First-principles data

PBEsol run on Al₈Os₃Ru in Immm, orthorhombic finished: E_f = -0.58 eV/atom
LDA run on ordered CdS₀.₅Te₀.₅ in P3m1, trigonal finished: mean atomic volume = 28.4 Å³ per atom
HSE06 run on fluorite-type F₂Pb finished: calculated VBM–CBM gap = 5.75 eV [lab value: band gap 5.84 eV (298 K, reflectance)]
EAM (force field) run on PbAl₃ in Pm-3m, cubic finished: Debye temperature from elastic constants = 139.5 K
PBEsol run on indium phosphide finished: stiffness matrix element C44 = 43.30 GPa, Poisson's ratio (Hill) = 0.292, empirically estimated Vickers hardness = 4.876 GPa, vL (polycrystal) = 4.800 km/s, transverse wave speed cT in a polycrystalline solid = 2.599 km/s, Debye temperature from elastic constants = 294.1 K [lab value: C44 45.6 GPa (zincblende, 300 K), Poisson's ratio 0.37 (zincblende, single crystal, 300 K, stress and strain within (111) plane, derived from measured elastic constants, ultrasound velocity), Vickers hardness 4.35 GPa (sphalerite, 50 g load), longitudinal speed of sound 5.13 km/s (zincblende, 300 K), transverse speed of sound 3.103 km/s (zincblende, 300 K, one of two shear modes), Debye temperature 424 K (zincblende, 200 K, calorimetric)]
GW (G₀W₀@LDA) run on marcasite iron disulfide in Pnnm, orthorhombic, external pressure of 15 GPa (remark: doubtful: the step to a band edge, which was taken from another method's bands, may not hold here) finished: calculated VBM–CBM gap = 0.71 eV
PBEsol run on 2H-silicon carbide, (11-20) plane strained biaxially by +1.6% finished: vL (polycrystal) = 11.85 km/s, transverse wave speed cT in a polycrystalline solid = 7.579 km/s, Debye temperature from elastic constants = 1128 K [lab value: unstrained SiC (3C, F-43m): Debye temperature 1200 K (300 K); unstrained SiC (phase not stated): transverse speed of sound 7220 m/s, or 7.22 km/s (ceramic, sintered plate, average of nine points, ultrasonic pulse-echo); unstrained SiC (α, P63mc): longitudinal speed of sound 12200 m/s, or 12.2 km/s (ceramic)]
PBE run on ScAlN2 in P-4m2 finished: hole effective mass (harmonic mean over directions) = 1.959 m₀
r²SCAN run on ordered AlAs₀.₇₅P₀.₂₅ in P-43m, cubic finished: mean atomic volume = 22.3 Å³ per atom
PBE run on GaB₃P₄ in P-43m, cubic finished: empirically estimated Vickers hardness = 16.09 GPa, vL (polycrystal) = 9.025 km/s, transverse wave speed cT in a polycrystalline solid = 5.633 km/s, Debye temperature from elastic constants = 767.1 K
PBEsol run on fcc calcium in Fm-3m, cubic, external pressure of 2 GPa (remark: doubtful) finished: electron-phonon coupling strength λ = 0.168, electron mean free path (EMFP) at room temperature = 13.47 nm
PBEsol run on HfTaN2 in P-6m2, on the lattice of HfMoN2 finished: frequency of the lowest Γ-point optical mode (negative values denote imaginary frequencies) = 125.1 cm^-1, phonon-limited basal-plane resistivity at room temperature = 24.90 μΩ cm, phonon contribution to the c-axis resistivity at room temperature = 11.81 μΩ cm, electron-phonon coupling strength λ = 0.365, electron mean free path (EMFP) at room temperature = 8.153 nm
PBEsol run on IrAg₃ in Pm-3m, cubic finished: bulk elastic modulus = 165 GPa
PBE+D3(BJ) run on NaGe3 in Pm-3m (remark: doubtful) finished: DOS within ~0.2 eV of EF = 0.377 states/eV per atom, avg. Fermi velocity vF = 7.360 10⁵ m/s
PBEsol run on Ga₄SbN₃ in P-43m, cubic finished: vL (polycrystal) = 5.300 km/s, transverse wave speed cT in a polycrystalline solid = 2.571 km/s, Debye temperature from elastic constants = 349.1 K
PBE run on InRu₂W in Fm-3m, cubic, in the WRu₂Al lattice finished: calculated VBM–CBM gap = 0.00 eV
PET-OMAD-S (machine-learned potential) run on zinc-blende boron phosphide in F-43m, cubic, (110) plane strained biaxially by +0.75% finished: energy relative to the unstrained structure = 1.598 meV/atom, mean in-plane normal stress in the tension-positive convention = 2.908 GPa
PBEsol run on Cu₂AgTi in I-4m2, tetragonal finished: ρ = 8.461 g/cm^3, average nearest-neighbor distance ⟨dNN⟩ = 2.666 Å, lattice parameter a = 3.917 Å, unit-cell parameter c = 7.237 Å, Cu-site bond length averaged over the 12 nearest neighbours = 2.701 Å
PET-OMAD-S (machine-learned potential) run on scheelite-type lead molybdate finished: bulk elastic modulus = 70 GPa [lab value: bulk modulus 64 GPa (scheelite, single crystal, single-crystal x-ray diffraction up to 4 GPa)]
HSE06@PBE run on rutile germanium dioxide, external pressure of 6 GPa finished: calculated VBM–CBM gap = 3.74 eV [lab value: GeO2 (rutile, P42/mnm) at ambient pressure: band gap 4.6 eV (single crystal, spectroscopic ellipsometry)]
PBEsol run on InScN2 in P-4m2 finished: hole effective mass (harmonic mean over directions) = 1.117 m₀, isotropic shear modulus μ (Hill approximation) = 44.19 GPa, Young's modulus (Voigt–Reuss–Hill average) = 120.0 GPa, stiffness matrix element C11 = 232.0 GPa, stiffness matrix element C12 = 75.98 GPa
PBE run on NaCl-type potassium hydride finished: mean atomic volume = 23.1 Å³ per atom [lab value: volume 23.15 Å³/atom (diffraction)]
HSE06@PBE run on ordered Al₀.₅Ga₀.₅N in P-4m2, tetragonal finished: calculated VBM–CBM gap = 4.08 eV
r²SCAN run on Nb₂ZrC₃ in P-3m1, trigonal finished: DOS within ~0.2 eV of EF = 0.292 states/eV per atom